DFT results

Formula	Space group	Case	Theory	Result	experiment
germanium disulphide (GeS2)	I-42d	uniaxial strain ∥ [110]: -2.4%	r2SCAN	volume per atom 24 Å³/atom	unstrained GeS2 (I-42d): volume = 22.88 Å³/atom (diffraction)
AlGaHgTeS2Se	P1	-	optB86b-vdW	mh* (harmonic average over directions) 0.346 m_0	-
intermetallic Ta3Cr	Pm-3n	-	rMS-RPBEl	magnetic moment 0.4 μB/atom	-
intermetallic Mg3Rh2Cu	P4/mmm	-	vdW-DF2	E_f -0.5 eV atom⁻¹	-